1. ordered Hf0.5Ti0.5O2 (Pmma), superlattice, 2/2 stacking: PBE atomic volume 13 A^3/atom
2. zinc-blende Si0.5Ge0.5 (F-43m), superlattice, 1/1 stacking: GFN1-xTB (tight binding) atomic volume 23 A^3/atom
3. HfCl4 (P2/c): PBE+D3(BJ) atomic volume 27 A^3/atom [expt.: volume 27.35 Å³/atom (diffraction)]
4. ordered Mg0.5Cd0.5GeAs2 (P2221), superlattice, 2/2 stacking: PBE+D3(BJ) atomic volume 25 A^3/atom